Computed values

[DFT (PBEsol)] InTaO₄ (indium tantalate) in Cmmm, #65, (100)-oriented surface, 13.5 Å thick film: calculated band-gap energy = 0.85 eV
[hybrid DFT (HSE06)] Zn₃Mg₂S₂Te₃(112̄0) slab in R3m, #160, 4.2 Å thick film: calculated band-gap energy = 3.57 eV
[hybrid DFT (HSE06)] In₄AuRh, (101) surface slab, film thickness ~7 Å, {111}-oriented with respect to the parent cubic axes, Al in place of the outermost In: calculated band-gap energy = 0.00 eV
[DFT (PBEsol)] Rb2AgCoCl6 in P-3m1, (10-10) surface, 5.9 Å film: calculated band-gap energy = 0.74 eV
[hybrid DFT (HSE06)] GeSe in R-3m, sheet, 4 layers: calculated band-gap energy = 0.61 eV; vs experiment: GeSe (Pnma): band gap = 1.26 eV (nanostructure, 4 layers, diffuse reflectance)
[vdW-DF-cx] Mo₂V₆Nb, (001) surface slab, approximately 9 Å thick, indexed in the ordered unit cell, with Cr on the outermost V sites: calculated band-gap energy = 0.00 eV
[DFT (r2SCAN)] InPt₂Ca₂(010) slab in C2/c, #15, 11.3 Å thick film: calculated band-gap energy = 0.00 eV
[BLYP] RhIrBaP₂(100) slab in I4̄m2, #119, 7.8 Å thick film: calculated band-gap energy = 0.00 eV